Simulation summary

Mn₃V₆TiZr₂ (space group No. 71), -0.5% uniaxial strain along [001]; DFT-HSE06; volume: 14.0 A^3/atom
OsU₂C₂ (space group No. 139); DFT (LDA) (remark: without LO-TO splitting); highest-frequency Γ mode without LO–TO splitting: 647 1/cm
Cu₂Ni₂IrCo (space group No. 12); PBEsol+SOC; magnetic moment per atom: 0.46 μ_B/atom
NbSn2 (space group Fddd); DFT-PBEsol; volume: 21.9 A^3/atom; vs observed: volume = 22.12 Å³/atom (diffraction)
LaH2Br (space group R-3m); PBEsol+D3(BJ); hole effective mass m_h* harmonically averaged over directions: 0.413 m₀; Hill-averaged shear modulus G_H: 27.61 GPa; Young's modulus (Voigt–Reuss–Hill average): 68.44 GPa; C11: 116.6 GPa; C12: 33.57 GPa
GaLu₄Mg₃ (space group No. 123); PET-OMAD-S (machine-learned potential); Hill-averaged shear modulus G_H: 25.06 GPa; Young's modulus (Voigt–Reuss–Hill average): 64.78 GPa; C11: 71.15 GPa; C12: 44.59 GPa; C13: 46.27 GPa; C33: 56.10 GPa
SnMgS₂ (space group No. 129); DFT-r2SCAN; density: 3.865 g/cm^3; mean nearest-neighbour distance: 2.552 Å; a-axis lattice constant: 3.886 Å; c-axis length: 23.56 Å; mean distance between the sulfur site and the 6 closest atoms: 2.782 Å
Ga₂CuIr₂FeTi₂ (space group No. 115), -0.5% biaxial strain in the (001) plane; AM05; magnetic moment per atom: 0.09 μ_B/atom
B11 AuTi (space group No. 129), +0.8% uniaxial strain along [001]; SCAN; volume: 16.5 A^3/atom; vs observed: unstrained AuTi (Pm-3m): volume = 17.23 Å³/atom (diffraction)
selenium monoxide (space group No. 40); r²SCAN+D3(BJ); effective mass of electrons: 0.27 m₀
Sn₄Ag₂Co (space group No. 12); DFT-PBEsol; bulk elastic modulus: 87 GPa
Ga₂Np (space group No. 227); DFT (LDA); frequency of the lowest Γ-point optical mode (negative values denote imaginary frequencies): 55.01 1/cm
Ir₈Ru (space group No. 139); PBEsol+DMFT; largest local d moment surviving at long times in the paramagnet: 0.119 μ_B; largest instantaneous d-shell magnetic moment: 1.569 μ_B; mass enhancement factor: 1.027
half-Heusler MgCuSb (space group F-43m), +3% biaxial strain in the (001) plane; DFT (LDA); electronic DOS in a window of about ±0.2 eV centered on the Fermi energy: 0.158 states/eV per atom; average band velocity magnitude at E_F: 6.471 10⁵ m/s; strain energy E_s: 12.33 meV atom⁻¹; average in-plane stress (σ_xx + σ_yy)/2 (tensile > 0): 3.251 GPa
MgCd2HgSe4 (space group P3m1); DFT-HSE06; C33: 81.15 GPa; C44: 14.16 GPa; Poisson's ratio (Voigt–Reuss–Hill average): 0.353; longitudinal wave speed c_L in a polycrystal: 3.587 km s⁻¹; aggregate shear-wave velocity V_S: 1.708 km s⁻¹; elastic Debye temperature θ_D: 187.3 K
Mn₃GeTe₄ (space group No. 121); DFT-PBEsol (remark: not the ground state); volume: 30.2 A^3/atom